DFT results

Q: What does PET-OMAD-S (machine-learned potential) give for CuLaOS (space group #129) (under biaxial strain of -1% in the (001) plane)?
A: The V/N is 16 Å^3/atom.
As measured, unstrained CuLaOS (P4/nmm) has a volume of 17.00 Å³/atom (diffraction).

Q: What does GGA-PBE give for ordered In0.375Ga0.375Al0.25N (space group #156)?
A: The electron effective mass is 0.11 m_e.

Task: estimate the r²SCAN result for Br3CdRb (space group #221).
Answer: V/N 34 Å^3/atom

Task: estimate the PET-MAD-S 1.6 (machine-learned potential) result for ordered Ta0.875Nb0.125 (space group #229).
Answer: B0 132 GPa

Q: What does WC give for Mo3N4Zr (space group #10)?
A: The enthalpy of formation is -1.1 eV atom⁻¹.

Q: What does LDA give for SbBN2 (space group P-6m2) (on the lattice of AlBN2)?
A: The DOS near EF (about ±0.4 eV) is 0.220 states/eV per atom.

Q: What does vdW-DF-C09 give for LuO6ScTi2 (space group #164) ((10-10) biaxial strain, ε∥ = +2.4%, ε⊥ = 0)?
A: The net magnetic moment μ is 0.1 μB/atom.

Task: estimate the GGA-PBEsol result for wurtzite AsB (space group #186).
Answer: V/N 14 Å^3/atom
Measurements on AsB (F-43m) find a volume of 13.63 Å³/atom (diffraction).

Task: estimate the GGA-PBEsol result for ScTaO4 (space group Cmmm) (on the lattice of AlTaO4).
Answer: lowest optical phonon frequency at Γ (imaginary shown as negative) -150.3 cm⁻¹, mean high-frequency relative permittivity 5.384 and static refractive index n(0) averaged over directions 2.320

Task: estimate the GGA-PBEsol result for N8Si6Sr (space group #44) (-3% axial strain in the [001] direction) (remark: doubtful).
Answer: reciprocal of the direction-averaged inverse hole effective mass 1.731 m_e

Q: What does PET-OMat-S+D3(BJ) (machine-learned potential) give for ordered Zn0.5Hg0.5S0.5Te0.5 (space group #25) (remark: without LO-TO splitting)?
A: The ω_max(Γ) is 245 cm⁻¹.

Task: estimate the GGA-PBE result for ordered Zr0.4Hf0.6N (space group #166).
Answer: DOS near EF (about ±0.2 eV) 0.332 states/eV per atom

Task: estimate the vdW-DF-cx result for ordered Ba0.5Sr0.5NbO3 (space group #225).
Answer: Poisson's ratio (Voigt–Reuss–Hill average) 0.277, longitudinal sound speed in the polycrystalline material 7.092 km s⁻¹, S-wave velocity of the polycrystalline material 3.938 km s⁻¹ and Debye temperature derived from elastic moduli 549.4 K

Task: estimate the GGA-PBEsol result for CN4Si2 (space group #41) (under biaxial strain of -1.2% in the (001) plane).
Answer: strain-induced change in total energy 4.991 meV per atom and half-trace of the in-plane stress tensor (compression negative) -4.023 GPa

Task: estimate the GGA-PBEsol result for ordered Ge0.4Si0.6C (space group #156) ((0001) biaxial strain, ε∥ = +3%, ε⊥ = 0).
Answer: calculated bandgap 1.8 eV

Q: What does GGA-PBEsol give for rhombohedral Ba2BiO6Ta (under biaxial strain of -1.6% in the (0001) plane)?
A: The V/N is 15 Å^3/atom.